{"formula": "tetragonal La4YIn5", "sg": "P4/mmm", "xc": "r²SCAN", "bulk modulus B [GPa]": 53}
{"formula": "rhombohedral Mg16ZrAl12", "sg": "R3m", "xc": "r²SCAN", "bulk modulus B [GPa]": 58}
{"formula": "monoclinic YCI", "sg": "C2/m", "xc": "r2SCAN+rVV10", "bulk modulus B [GPa]": 31, "lab value": "bulk modulus = 37 GPa (layered monoclinic C2/m, 300 K, neutron powder diffraction under pressure)"}
{"formula": "tetragonal YNiAs2", "sg": "P4/nmm", "xc": "r²SCAN", "bulk modulus B [GPa]": 100}
{"formula": "Rh10As4P", "sg": "R-3m", "xc": "r²SCAN", "bulk modulus B [GPa]": 216}
{"formula": "tetragonal Cu2MgAlTe4", "sg": "I-42m", "xc": "r2SCAN+rVV10", "bulk modulus B [GPa]": 53}
{"formula": "CaCd2", "sg": "Imma", "xc": "r²SCAN", "bulk modulus B [GPa]": 42}
{"formula": "tetragonal ScCrPt4Ga2", "sg": "P4/mmm", "xc": "r²SCAN", "bulk modulus B [GPa]": 186}